Calculated properties

Ti2Bi [I4/mmm], +2% biaxial strain in the (100) plane by PET-OMat-S (machine-learned potential) => energy relative to the unstrained cell 5.100 meV/atom, mean in-plane stress, positive in tension 1.882 GPa
Sn4S6SeTe [R3m] by DFT-PBEsol => volume 24.7 Å³/atom
tetragonal Zn₂CuNiPd₂Ti₂ [P-4m2] by DFT (r2SCAN) => formation energy -0.42 eV/atom
Tl3VSeS3 [R3m] by DFT-PBEsol => volume 26.4 Å³/atom
tetragonal ZnAu₃W₂ [P4/mmm] by optB86b-vdW => density of states within about 0.2 eV of the Fermi level 0.598 states/eV per atom
BaO [P63/mmc], started as wurtzite by BLYP => energy relative to the rocksalt structure 13.85 meV/atom
trigonal BiHgCsF₆ [P312] by r2SCAN+SOC => volume 23.2 Å³/atom
tetragonal Zn₃Hg₂Pt [P4/mmm] by DFT-PBEsol => volume 16.6 Å³/atom
hexagonal Cu₂La₂SbP [P-6m2], on the lattice of La2Pt2SbP by hybrid DFT (HSE06) => density of states within about 0.2 eV of the Fermi level 0.749 states/eV per atom
tetragonal In₂Cu₂Co₂TiZr [P-4m2], +1.6% biaxial strain in the (110) plane by HSE12s+SOC => density of states within about 0.2 eV of the Fermi level 0.407 states/eV per atom, energy relative to the unstrained cell 4.000 meV/atom, mean in-plane stress, positive in tension 2.562 GPa
monoclinic CdSbP [C2], +1.5% uniaxial strain along [100] by MACE-MPA-0 (machine-learned potential) (remark: without LO-TO splitting) => highest zone-center phonon frequency 351 cm-1
CdHgZn2S4 [P3m1] by DFT-PBEsol => formation energy -0.59 eV/atom
BaAlSnH [P3m1] by DFT (r2SCAN) => density 4.814 g/cm³, mean distance to the nearest neighbour 2.218 Å, lattice constant a 4.594 Å, lattice constant c 5.361 Å, mean distance from the Ba site to its 3 nearest neighbours 2.722 Å
cubic Cu₄AgTi [F-43m], +1.5% shear strain between [001] and [110] by EAM (force field) => lowest optical phonon at the zone centre (negative if imaginary) 55.09 cm⁻¹
Pb2SiGe3 [Cm], at 4 GPa by hybrid DFT (HSE06) => density of states within about 0.2 eV of the Fermi level 0.019 states/eV per atom
monoclinic Ti₄Sc₂O₁₁ [C2/m] by AM05 (remark: doubtful: it includes the strain energy of another functional's geometry) => formation energy -3.21 eV/atom
cubic Pb₂Pt [Fm-3m] by DFT (LDA) (remark: without LO-TO splitting) => highest zone-center phonon frequency 111 cm-1
monoclinic NbTa₃AsP₃ [Cm] by PET-OMAD-S (machine-learned potential) => volume 15.9 Å³/atom
monoclinic Hg₆SSe₂Te₃ [Pm] by DFT (r2SCAN) => volume 31.7 Å³/atom
Pd3Ag [C2/m] by HSEsol => computed band gap 0.00 eV
tetragonal BeCa₃N₂O [P4/mmm] by MS1 => computed band gap 1.61 eV
tetragonal SnNbTiHf [P4mm] by hybrid DFT (HSE06) => density of states within about 0.2 eV of the Fermi level 0.460 states/eV per atom, mean Fermi velocity 5.104 10⁵ m/s
Sc2CO [R-3m] by hybrid DFT (HSE06) => volume 13.5 Å³/atom
monoclinic Bi₂Se₃ [P2₁/m], -4.5% biaxial strain in the (100) plane by DFT (r2SCAN) => volume 30.9 Å³/atom; vs experimental value: unstrained Bi2Se3 (R-3m): volume 28.38 Å³/atom (diffraction)
tetragonal GaAgO₂ [I-42d] by hybrid DFT (HSE06) => formation energy -1.24 eV/atom
hexagonal LuLaO₃ [P-6m2] by DFT (r2SCAN) => computed band gap 2.25 eV; vs experimental value: LuLaO3 (perovskite, Pnma): optical gap 5.6 eV
ilmenite SnZnO₃, +3.6% uniaxial strain along [0001], other dimensions held by PET-MAD-S 1.6 (machine-learned potential) => energy relative to the unstrained cell 9.901 meV/atom, uniaxial stress, positive in tension 7.514 GPa
monoclinic Cu₃AsTe₂Se₂ [C2], +1% uniaxial strain along [001] by DFT-PBEsol (remark: without LO-TO splitting) => highest zone-center phonon frequency 220 cm-1
orthorhombic Ni₅Mn [Cmmm], +3.38% shear strain between [100] and [010] by DFT-PBEsol => net magnetic moment 0.99 μB/atom
hexagonal Al₅Cr [P6₃22] by PBEsol+DMFT => computed band gap 0.00 eV
AlB3AsSb3 [Pmm2] by PET-OMAD-S (machine-learned potential) => volume 19.1 Å³/atom
tetragonal Au₂RbNa [P4/mmm] by r2SCAN+D3(BJ) => formation energy -0.26 eV/atom